Calculations on the (11-20) CuPt-ordered AlInP<sub>2</sub> surface (d<sub>slab</sub> = 16.2 Å) with PBE yield a theoretical band gap of 1.26 eV. Measurements on Al0.5In0.5P (alloy, F-43m) find a smallest direct gap of 2.69 eV (film, 5 K). Calculations on Ge<sub>2</sub>Si (space group No. 74) with revPBE yield a theoretical band gap of 0.45 eV. Calculations on the (100) surface of SrAg2Si2 (space group I4/mmm) (6.6 Å film) with r2SCAN+D3(BJ) yield a theoretical band gap of 0.00 eV. Calculations on BaSiN<sub>2</sub> (space group No. 64) with GLLB-SC yield a theoretical band gap of 5.55 eV. In experiments on it, the optical gap is 4.1 eV (roughly, at an unstated temperature). With PBEsol, we obtain for a (11-20) surface slab of NbB<sub>2</sub> (approx. thickness 9 Å, Ta instead of the outermost Nb) a theoretical band gap of 0.00 eV. Calculations on the (010) surface of Ag2Se (space group Cmcm) (3.9 Å film) with PBEsol yield a theoretical band gap of 1.36 eV. Measurements on bulk Ag2Se (orthorhombic, P212121) find a band gap of 0.15 eV. Calculations on the (111) surface of cubic BaF2 (space group Fm-3m) (10.9 Å film) with HSE06 yield a theoretical band gap of 7.76 eV. As measured, bulk BaF2 (Fm-3m) has a band gap of 10.5 eV. With AM05, we obtain for L10 NiZn (space group P4/mmm) a theoretical band gap of 0.00 eV.